Calculated properties

BaYNO in Pca21
functional: DFT (PBEsol)
compression modulus: 74 GPa

Ti4Ta4W3 in C2/m
functional: MACE-MPA-0 (machine-learned potential)
compression modulus: 173 GPa

MnCo2Ga8 in Cmmm
functional: DFT (PBEsol)
compression modulus: 108 GPa

SrPd2Ga3 in P6/mmm
functional: SevenNet-0 (machine-learned potential)
compression modulus: 76 GPa

Ir3Si2 in P-3m1
functional: PET-OMat-S (machine-learned potential)
compression modulus: 239 GPa

Ga2Al2PAs3 in Pmm2
functional: r2SCAN meta-GGA
compression modulus: 78 GPa

ScGe3 in Cmcm
functional: SevenNet-l3i5 (machine-learned potential)
compression modulus: 81 GPa

Ba2GeNAs in P21/m
functional: DFT (PBEsol)
compression modulus: 45 GPa

Mn2Pd3Au6 in C2/m
functional: PET-OMat-S (machine-learned potential)
compression modulus: 132 GPa

MnAgAl2 in P4/mmm
functional: DFT (PBEsol)
compression modulus: 124 GPa

Hf4ZrS10 in C2/m
functional: PET-OMat-S+D3(BJ) (machine-learned potential)
compression modulus: 42 GPa

Y5Ag in P4/mmm
functional: DFT (PBEsol)
compression modulus: 48 GPa

NbV2W9 in Immm
functional: r2SCAN meta-GGA
compression modulus: 287 GPa

Ti2Al3Pt3 in Pmmn
functional: DFT (PBEsol)
compression modulus: 167 GPa

Pd4CuSn in C2/m
functional: PET-MAD-S 1.6 (machine-learned potential)
compression modulus: 138 GPa

Ca3Mg3In2 in P-62m
functional: PET-OMat-S (machine-learned potential)
compression modulus: 31 GPa

Hf2RuPdBi2 in I-42d
functional: DFT (PBEsol)
compression modulus: 132 GPa

La2Sc2HfZrPt4 in C222
functional: HSE06 hybrid DFT
compression modulus: 112 GPa

Mo2Ga2C in P63/mmc
functional: GAM
compression modulus: 150 GPa
expt.: bulk modulus 139 GPa (synchrotron X-ray diffraction in a diamond anvil cell)

Pb2GeBr6 in P-31m
functional: rev-vdW-DF2
compression modulus: 16 GPa

S in P3221
functional: r²SCAN+D3(BJ)
compression modulus: 16 GPa
expt.: S (orthorhombic, Fddd): bulk modulus 7.7 GPa

PbGa2O4 in Fd-3m
functional: MACE-MPA-0+D3(BJ) (machine-learned potential)
compression modulus: 117 GPa

Hf2TiGe2 in P4/mbm
functional: r2SCAN meta-GGA
compression modulus: 145 GPa

ScZr5N6 in C2/m
functional: SevenNet-l3i5 (machine-learned potential)
compression modulus: 236 GPa